With PBEsol, we obtain for F6GaTl (R-3) a total magnetic moment per atom of 0.00 Bohr magnetons per atom.
With r2SCAN, we obtain for a GaNi2Zr(10-10) slab (P63/mmc) (spin-unpolarized) a surface energy σ of 2.22 J m⁻².
With r2SCAN, we obtain for beta-K2SO4-type MoO4Rb2 an electron self-trapping energy of 1.07 eV, an electron polaron level depth (E_CBM − ε_pol) of 2.39 eV and a depth of the small electron polaron state localised on molybdenum of 2.39 eV.
With r2SCAN+rVV10, we obtain for CdNaO4P (Fdd2) an average volume per atom of 18.1 Å3/atom. Measurements on CdNaO4P (Pna21) find a volume of 12.71 Å³/atom (diffraction).
With effective-mass theory with HSE06 parameters and dopant level, we obtain for GaAs subjected to +0.5% strain with Ge impurities at a density of 2.2×10¹³ cm⁻³ a binding energy (BE) of 26.8 meV and an RMS radius of 3.57 nm.
With r2SCAN, we obtain for La3CuTiS7 (P63) a ρ of 4.51 g/cm3, an energy above the convex hull of competing phases of -27 meV/atom and a cohesive energy of 5.45 eV/atom.
Calculations on LAU-framework SiO2 at a temperature of 365 K and a pressure of 4 bar (20% Xe, balance Kr, regeneration at 0.02 bar) with VASP (rev-vdW-DF2) yield a working capacity of 1.02 mmol/g and a desorption percentage of 81.8 %.
Calculations on a CsSb4Th3(0001) slab (R-3m) with r2SCAN yield a surface energy σ of 0.35 J m⁻².
With HSE06, we obtain for BiNaO3 (R3c) an average volume per atom of 13.0 Å3/atom. Experiment gives BiNaO3 (R-3) a volume of 14.30 Å³/atom (diffraction).
With HSE (32% exact exchange), we obtain for the C impurity in Al44Ga2In2N48 strained by +2% a formation energy relative to the unstrained binary compounds of 36 meV per cation.
Calculations on a C15 LaRh2(111) slab with RPBE yield a RPBE dissociative adsorption energy of CH4 (adjacent fragments) of -0.05 eV.
Calculations on ZnTe with 1% CdTe, doped with 10^17.5 cm⁻³ As, grown at 700 °C with anion share 0 with our DFT code (r2SCAN) yield a log₁₀ of the valence-band hole concentration in cm⁻³ of 17.43 and a supersaturation expressed as a chemical potential difference of -0.996 eV.